rhombohedral GeBiInTe<sub>4</sub> (R3m, no. 160) was studied in HSE06, where its calculated band gap equals 0.47 eV.
Within GGA-PBEsol, the point defect Li<sub>Pb</sub> (site 6 of 6) in trigonal Pb<sub>6</sub>SSe<sub>3</sub>Te<sub>2</sub> (P3m1, no. 156) (1 in 18) is found to have a substitution energy of -0.40 eV.
The point defect Cd<sub>Ti</sub> (site 2 of 2) in rhombohedral Ti<sub>4</sub>C<sub>3</sub> (R-3m, no. 166) (1 in 16) was studied in GGA-PBEsol, where its lattice constant a equals 3.527 Å, its lattice constant c equals 24.40 Å, its mean distance from the doped site to its 4 nearest neighbours equals 2.348 Å and its change in volume per atom equals 1.387 %.
Within GGA-PBE, ScAlO3 (C2/m) is found to have a volume of 10.7 Å³/atom. Measurements on ScAlO3 (Pnma) find a volume of 9.30 Å³/atom (283 K, diffraction).
rhombohedral AlGa<sub>2</sub>In<sub>2</sub>As<sub>5</sub> (R3m, no. 160) was studied in GGA-PBE, where its lowest optical phonon at the zone centre (negative if imaginary) equals 34.93 cm⁻¹.
Within GGA-PBEsol, trigonal ZrCe<sub>2</sub>O<sub>6</sub> (10-10) (P-3m1, no. 164) (6.6 Å film) (remark: doubtful: it includes the strain energy of another functional's geometry) is found to have a surface energy of 1.34 J/m2.
A nanosheet of rhombohedral GeSb<sub>2</sub>Se<sub>2</sub>Te<sub>2</sub> (R3m, no. 160) (1 layer) was studied in HSE06 (remark: doubtful: the gap is so narrow that the bands may be crossed or inverted), where its calculated band gap equals 0.06 eV.
A nanosheet of rhombohedral GaInSe<sub>2</sub> (R3m, no. 160) (2 layers) was studied in LDA, where its calculated band gap equals 0.84 eV.
triclinic PbTiK<sub>8</sub>O<sub>8</sub> (P1, no. 1) was studied in AM05 (remark: doubtful), where its hole mass (harmonic mean over directions) equals 7.779 m_e.
MnP-type palladium monogermanide (001) (Pnma, no. 62) (6.2 Å film) was studied in GGA-PBEsol, where its surface energy equals 1.39 J/m2.
Within GGA-PBE, trigonal MoWC (11-20) (P3m1, no. 156) (7.6 Å film) is found to have a work function of 4.06 eV.
Within GGA-PBE, the (11-20) surface of In3AlN4 (P3m1) (5.1 Å film) is found to have an ionization energy of 5.16 eV.
Within GGA-PBEsol, rhombohedral NbTaNa<sub>2</sub>O<sub>6</sub> (R-3, no. 148) is found to have a lattice constant a of 5.496 Å and a lattice constant c of 13.59 Å.
Within HSE06, trigonal silicon carbide (11-20) (P3m1, no. 156) (9.3 Å film) (remark: doubtful: the step to a band edge, which was taken from another method's bands, may not hold here) is found to have a work function of 4.84 eV. In experiments on SiC (alpha, P63mc), the work function is 4.6 eV (300 K).
Within PET-OMat-S (machine-learned potential), the point defect Cu<sub>Zr</sub> in monoclinic HZO (P2<sub>1</sub>, no. 4) (1 in 4) is found to have a substitution energy of 11.30 eV.
tetragonal Nb<sub>2</sub>TaTiC<sub>4</sub> (110) (P4mm, no. 99) (6.6 Å film) was studied in r²SCAN, where its density of states within about 0.2 eV of the Fermi level equals 0.277 states/eV per atom.
orthorhombic strontium fluoride (010) (3.8 Å film) was studied in GGA-PBEsol, where its surface energy equals 0.43 J/m2. As measured, SrF2 (fluorite, Fm-3m) has a surface energy of 0.26 J/m² (controlled cleavage).
monoclinic Au<sub>5</sub>Pt (C2/m, no. 12) was studied in GGA-PBE, where its volume equals 17.5 Å³/atom.
trigonal In<sub>3</sub>AsSb<sub>2</sub> (11-20) (P3m1, no. 156) (6.8 Å film) was studied in PET-OMAD-S (machine-learned potential), where its surface energy equals 0.44 J/m2.
monoclinic FeCo (100) (C2/m, no. 12) (4.2 Å film) was studied in GGA-PBE, where its surface energy equals 2.63 J/m2.
Within optB86b-vdW, La substituting for Ta in TaWS4 (P-6m2) (1 in 4) (remark: doubtful: it includes the strain energy of another functional's geometry) is found to have a substitution energy of 2.11 eV.
Within HSE06@PBE, the point defect N<sub>O</sub> (3-fold site) in fergusonite yttrium niobate (C2/c, no. 15) (6.25% N) is found to have a calculated widest gap near the Fermi level of 2.748 eV, a calculated gap between filled and empty levels of 2.051 eV, a net spin moment of the cell of 1 μB and a largest spin moment on one atom of 0.247 μB. Experiment gives YNbO4 (C2/c) an optical gap of 4.4 eV (at an unstated temperature, from Tauc plots of transmittance, on a single crystal).
The (001) surface of Ru3Rh (Cmcm) (4.3 Å film) was studied in PET-OMAD-S (machine-learned potential), where its surface energy equals 2.43 J/m2.
A neutral Ga vacancy in a sheet of GaTe (under +2.4% of biaxial strain in its plane, 36-atom cell) was studied in HSE06 (remark: doubtful), where its ionization energy equals 5.53 eV.
The point defect Ga<sub>Si</sub> in cubic strontium disilicide (P4<sub>3</sub>32, no. 212) (1 in 16) was studied in r²SCAN (remark: doubtful), where its substitution energy equals -0.32 eV.
Within PET-OMat-S (machine-learned potential), orthorhombic PbSn<sub>2</sub>Co<sub>3</sub>Th<sub>3</sub> (Amm2, no. 38) is found to have a volume of 21.6 Å³/atom.
MgMnMo2N4 (P-3m1) was studied in WC, where its density of states within about 0.4 eV of the Fermi level equals 0.293 states/eV per atom, its spin polarisation near the Fermi level equals 2.95 % and its largest spin moment on one atom equals 3.217 μB.
Within r²SCAN+SOC, the neutral point defect Va<sub>Hf</sub> in trigonal MoHfCN (P3m1, no. 156) (36-atom cell) is found to have a density of states within about 0.4 eV of the Fermi level of 0.302 states/eV per atom.
cubic NaRbTe (F-43m, no. 216) was studied in HSE06, where its calculated band gap equals 2.74 eV.
Within PET-OMat-S (machine-learned potential), Au4Ag (R-3m) (remark: without LO-TO splitting) is found to have a highest zone-center phonon frequency of 147 cm-1.
rhombohedral NbScC<sub>2</sub> (R-3m, no. 166) was studied in SevenNet-l3i5 (machine-learned potential), where its bulk modulus equals 206 GPa.
Within GGA-PBE, a neutral O vacancy in cubic BaZrO3 (Pm-3m) (35-atom cell, from the pure elements) is found to have a formation energy of 6.48 eV.